rock-salt sodium chloride (space group No. 225), (001) facet, 14.0-Å-thick slab
functional: CHGNet 0.3.0 (machine-learned potential)
surface energy σ: 0.12 J/m2
observed: surface energy = 0.3 J/m² ((001) face, extrapolated to 0 K, cleavage or contact angle)

InAu₃ (space group No. 139), (100) facet, 8.3-Å-thick slab
functional: revPBE
remark: doubtful
density of electronic states g(E) within roughly 0.2 eV on either side of the Fermi level: 0.339 states/eV per atom

Al6P2As3Sb (space group Cm)
functional: DFT-PBEsol
remark: doubtful: it includes the strain energy of another functional's geometry
ΔE_f: -0.40 eV atom⁻¹

CaSrPCl (space group No. 123)
functional: rSCAN
conduction-band effective mass: 0.25 m₀

Sn₂S₃Te (space group No. 44), (110) facet, 10.9-Å-thick slab
functional: DFT-PBEsol
remark: doubtful: it includes the strain energy of another functional's geometry
surface energy σ: 0.38 J/m2

MoFeAs₂ (space group No. 31)
functional: PET-OMat-S (machine-learned potential)
volume: 15.5 Å3/atom

Ge₄SSe₃, V_{Ge}[0] center (next to 2 S and 3 Se) in a sheet, periodic cell with 32 atoms
functional: DFT-r2SCAN
vacuum work function: 4.90 eV

GaIn₃Se₂S₂ (space group No. 6)
functional: PBE+D3(BJ)
volume: 26.5 Å3/atom

Al₂GaB₂N₅ (space group No. 160), C_{N} center (site 3 of 5), doped with 6.67% carbon
functional: vdW-DF-cx
largest local magnetic moment (spin contribution): 0.432 μB

ZnCdO₂ (space group No. 8)
functional: DFT-r2SCAN
computed lowest direct band-gap energy E_dir: 0.457 eV

MnNiCl4, In substituting for Mn in a sheet, 25% In
functional: DFT-HSE06
remark: doubtful
computed largest energy gap near the Fermi level: 2.840 eV

WSSe (space group No. 164), nanosheet, 3-layer
functional: LDA+SOC
remark: doubtful
valence band maximum below the vacuum level: 4.68 eV

wurtzite indium phosphide, (101̄0) facet, 7.3-Å-thick slab
functional: HSE06@PBE
computed band gap: 1.74 eV
observed: InP (P63mc): band gap = 1.42 eV (nanostructure, 300 K, photoluminescence)

tungsten disulfide (WS₂) (space group No. 194), nanosheet, 1-layer
functional: DFT-HSE06
CBM depth below vacuum: 3.64 eV
observed: WS2 (R3m): electron affinity = 3.62 eV (film, 1 layer, inverse photoemission with UPS)

Ca₅Ba₂ (space group No. 12)
functional: PET-OMat-S (machine-learned potential)
G_H: 5.69 GPa
polycrystalline Young's modulus (Hill): 14.90 GPa

Mo₃ReS₅Se₃ (space group No. 6)
functional: r2SCAN+rVV10
density of electronic states g(E) within roughly 0.4 eV on either side of the Fermi level: 0.246 states/eV per atom

bcc potassium, (111) facet, 12.1-Å-thick slab
functional: DFT-PBEsol
remark: doubtful: it includes the strain energy of another functional's geometry
surface energy σ: 0.15 J/m2
observed: K (bcc, Im-3m): mean surface energy = 0.149 J/m²

Al₆Ag₃Nb₄Si₃ (space group No. 25)
functional: PW91
density of electronic states g(E) within roughly 0.4 eV on either side of the Fermi level: 0.423 states/eV per atom

CdMg₅O₆ (space group No. 12), (100) facet, 13.9-Å-thick slab
functional: MACE-MPA-0 (machine-learned potential)
surface energy σ: 2.06 J/m2

WZr₂HfO₈ (space group No. 115)
functional: PET-OMat-S (machine-learned potential)
elastic stiffness c44: 54.76 GPa
max. Γ phonon freq. (computed cell): 661.0 cm^-1
mixing enthalpy with respect to P4̄m2 Hf₃WO₈ and P4̄m2 Zr₃WO₈: 0.551 meV/atom
Poisson's ratio (Voigt–Reuss–Hill average): 0.284
aggregate compressional wave velocity V_P: 6.112 km s⁻¹
isotropic aggregate V_S: 3.359 km s⁻¹

SrLi₄ (space group No. 194), Hᵢ[0] center, in the lithium-rich limit, using a cell of 30 atoms
functional: MACE-MPA-0 (machine-learned potential)
E_form: -0.81 eV

CoRhFe₂ (space group No. 63), (001) facet, 8.3-Å-thick slab
functional: DFT-PBE
surface energy σ: 2.04 J/m2

MoSeTe (space group P63mc), sheet, 1 layer
functional: HSE06@PBE
remark: doubtful
CBM depth below vacuum: 3.05 eV

costibite cobalt antimony sulfide
functional: DFT-PBEsol
density of electronic states g(E) within roughly 0.4 eV on either side of the Fermi level: 0.260 states/eV per atom

MoWTaN₃ (space group No. 146), (0001) biaxial strain, ε_∥ = +0.75%
functional: DFT-r2SCAN
density of electronic states g(E) within roughly 0.4 eV on either side of the Fermi level: 0.491 states/eV per atom

germanium telluride (GeTe) (space group No. 62)
functional: DFT-PBE
lattice parameter a: 12.11 angstrom
b-axis length: 4.230 angstrom
c lattice constant: 4.300 angstrom
density: 6.036 g/cc
average nearest-neighbour interatomic distance: 2.881 angstrom
closest atom–atom distance: 2.881 angstrom
observed: GeTe (R3m): density = 6.14 g/cm³

CoIr (space group No. 166)
functional: DFT (LDA)
remark: doubtful
magnetic moment per atom: 0.53 μB/atom

AlGaAu (space group No. 119), Al_{Ga}[0] center, +4.5% biaxial strain in the (001) plane, 24-atom supercell
functional: DFT-PBEsol
mean radial displacement of the defect's first coordination shell (positive outward): -0.012 angstrom
largest displacement of a host atom: 0.034 angstrom

CuNaO (space group No. 139), Cuᵢ[0] center, 36-atom supercell, elemental reference states
functional: SevenNet-l3i5 (machine-learned potential)
E_form: 1.03 eV

FeB-type titanium monosilicide, (100) facet, 9.8-Å-thick slab
functional: SevenNet-0 (machine-learned potential)
surface energy σ: 2.02 J/m2

Mg2HfTiO6 (space group R3m)
functional: DFT-PBEsol
conduction-band effective mass: 0.41 m₀

InAg (space group No. 12), (100) facet, 9.6-Å-thick slab
functional: DFT-r2SCAN
remark: doubtful: the cells may differ in a second way, such as a distortion that only some of them made, so their differences needn't come from the stated change
surface energy σ: 0.60 J/m2